Simulation summary

| formula | symmetry | method | remark | result | experiment |
|---|---|---|---|---|---|
| Tb6FeBi2 | P-62m | DFT-r2SCAN | 4f moments left out; the magnetic order is undecided | largest atomic moment 2.71 μB; magnetisation 0.00 T; size of the spin polarisation at Fermi level 0.00 %; lead of parallel spins over the best other order -4 meV per magnetic atom | - |
| scandium hafnium nitride (ScHfN2) | P63/mmc | r²SCAN+rVV10 | the magnetic order is undecided | largest atomic moment 0.06 μB; magnetisation 0.05 T; size of the spin polarisation at Fermi level 21 % | - |
| intermetallic FeRh6In3 | P21/m | DFT-r2SCAN | - | largest atomic moment 3.47 μB; magnetisation 0.00 T; size of the spin polarisation at Fermi level 0.00 %; lead of parallel spins over the best other order -47 meV per magnetic atom | - |
| magnesium cobalt oxide (Mg2Co3O8) | R-3m | DFT-r2SCAN | the magnetic order is undecided | largest atomic moment 0.80 μB; magnetisation 0.28 T; lead of parallel spins over the best other order 1 meV per magnetic atom | - |
| Ti2VO4 | C2/m | r²SCAN+U | the magnetic order is undecided | largest atomic moment 2.09 μB; magnetisation 0.72 T; size of the spin polarisation at Fermi level 100 %; lead of parallel spins over the best other order 4 meV per magnetic atom | - |
| orthorhombic perovskite IrCaO3 | - | DFT-r2SCAN | - | largest atomic moment 0.46 μB; magnetisation 0.20 T; size of the spin polarisation at Fermi level 82 % | IrCaO3 (Cmcm): saturation moment per atom = 0.008 μB (polycrystal, 5 K, SQUID magnetometry) |
| CoMoC2O4N2H8 | P21/c | DFT-r2SCAN | the magnetic order is undecided | largest atomic moment 2.54 μB; magnetisation 0.20 T; lead of parallel spins over the best other order -1 meV per magnetic atom | - |
| SrNi7Ge12O32 | Cm | r²SCAN+U | the magnetic order is undecided | largest atomic moment 1.70 μB; magnetisation 0.04 T; lead of parallel spins over the best other order -1 meV per magnetic atom | - |
| intermetallic Ta4FeCu | P4/mcc | DFT-r2SCAN | - | largest atomic moment 1.56 μB; magnetisation 0.00 T; size of the spin polarisation at Fermi level 0.00 %; lead of parallel spins over the best other order -9 meV per magnetic atom | - |
| cobalt manganese oxide (Co3MnO8) | P63mc | DFT-HSE06 | - | largest atomic moment 2.64 μB; magnetisation 0.00 T | - |
| yttrium iridium oxide (Y5Ir2O12) | C2/m | DFT-r2SCAN | - | largest atomic moment 0.62 μB; magnetisation 0.00 T; lead of parallel spins over the best other order -3 meV per magnetic atom | - |
| GdBiS3 | R3c | DFT-r2SCAN | the magnetic order is undecided | largest atomic moment 6.96 μB; magnetisation 0.00 T; lead of parallel spins over the best other order 0.0 meV per magnetic atom | - |
| Cr2GeO6 | P42/mnm | DFT-r2SCAN | - | largest atomic moment 1.80 μB; magnetisation 0.55 T; lead of parallel spins over the best other order 31 meV per magnetic atom | - |
| copper nickel fluoride (Cu2NiF9) | P321 | DFT-r2SCAN | the magnetic order is undecided | largest atomic moment 2.08 μB; magnetisation 0.00 T; lead of parallel spins over the best other order -166 meV per magnetic atom | - |
| strontium gadolinium molybdenum oxide (Sr2GdMoO6) | P21/c | r²SCAN+U | - | largest atomic moment 6.83 μB; magnetisation 0.00 T; lead of parallel spins over the best other order -5 meV per magnetic atom | - |
| erbium nickel boride (Er2Ni21B6) | Fm-3m | DFT-r2SCAN | 4f moments left out | largest atomic moment 0.41 μB; magnetisation 0.04 T; size of the spin polarisation at Fermi level 12 %; lead of parallel spins over the best other order 5 meV per magnetic atom | - |
| Ni5Cu7 | Cmmm | DFT-r2SCAN | the magnetic order is undecided | largest atomic moment 0.59 μB; magnetisation 0.20 T; size of the spin polarisation at Fermi level 49 %; lead of parallel spins over the best other order 2 meV per magnetic atom | - |
| lead technetium selenide (Pb31TcSe32) | I4/mmm | r²SCAN+rVV10 | - | largest atomic moment 3.63 μB; magnetisation 0.00 T; lead of parallel spins over the best other order -19 meV per magnetic atom | - |
| In12V3TcO28 | Imm2 | DFT-r2SCAN | - | largest atomic moment 0.82 μB; magnetisation 0.00 T; lead of parallel spins over the best other order -7 meV per magnetic atom | - |
| WTe7S16 | R-3m | HSE06+D3 | - | largest atomic moment 0.13 μB; magnetisation 0.01 T | - |
| CuS2C2N2 | P-1 | r²SCAN+rVV10 | - | largest atomic moment 0.48 μB; magnetisation 0.00 T; lead of parallel spins over the best other order -19 meV per magnetic atom | ordered moment = 0.3 μB (triclinic chain structure, for Cu, 1.4 K, powder neutron diffraction) |
| MnSb2O6 | P321 | r²SCAN+U | the magnetic order is undecided | largest atomic moment 4.23 μB; magnetisation 0.18 T; lead of parallel spins over the best other order -4 meV per magnetic atom | ordered moment = 4.6 μB (trigonal chiral P321, for Mn, 2.6 K, neutron powder diffraction), saturation moment per atom = 0.5444 μB (trigonal chiral layered, powder, in a saturating field, 2.4 K, pulsed-field magnetisation) |
| intermetallic MnCo5Ga2 | R-3m | DFT-r2SCAN | - | largest atomic moment 3.23 μB; magnetisation 1.29 T; size of the spin polarisation at Fermi level 21 %; lead of parallel spins over the best other order 96 meV per magnetic atom | - |
| intermetallic MnAl5 | P-62m | DFT-r2SCAN | - | largest atomic moment 2.88 μB; magnetisation 0.00 T; size of the spin polarisation at Fermi level 0.00 %; lead of parallel spins over the best other order -194 meV per magnetic atom | - |
| MoZn7Cd16Mg8Se32 | C2 | r²SCAN+rVV10 | the magnetic order is undecided | largest atomic moment 2.54 μB; magnetisation 0.03 T; lead of parallel spins over the best other order 0.0 meV per magnetic atom | - |
| Ni15O16 | R-3m | DFT-r2SCAN | the magnetic order is undecided | largest atomic moment 1.59 μB; magnetisation 0.00 T; size of the spin polarisation at Fermi level 100 %; lead of parallel spins over the best other order -127 meV per magnetic atom | - |
| intermetallic ScFeAl | Cmcm | DFT-r2SCAN | - | largest atomic moment 2.46 μB; magnetisation 0.38 T; size of the spin polarisation at Fermi level 17 %; lead of parallel spins over the best other order 26 meV per magnetic atom | - |
| Fe5CrP6O24 | P1 | r²SCAN+U | - | largest atomic moment 4.02 μB; magnetisation 0.00 T; lead of parallel spins over the best other order -19 meV per magnetic atom | - |
| VSc4Zn3Ag8F28 | P-1 | r²SCANh | the magnetic order is undecided | largest atomic moment 2.22 μB; magnetisation 0.06 T | - |
| Y6Pd2C | C2/m | DFT-HSE06 | the magnetic order is undecided | largest atomic moment 0.08 μB; magnetisation 0.07 T | - |
| intermetallic Co3Ni5 | P2/m | DFT-r2SCAN | - | largest atomic moment 2.02 μB; magnetisation 1.26 T; size of the spin polarisation at Fermi level 69 %; lead of parallel spins over the best other order 79 meV per magnetic atom | - |
| strontium manganese oxide (Sr2MnO4) | I4/mmm | DFT-r2SCAN | - | largest atomic moment 2.43 μB; magnetisation 0.00 T; lead of parallel spins over the best other order -70 meV per magnetic atom | ordered moment = 2.42 μB (K2NiF4 type, for Mn, along c, neutron diffraction) |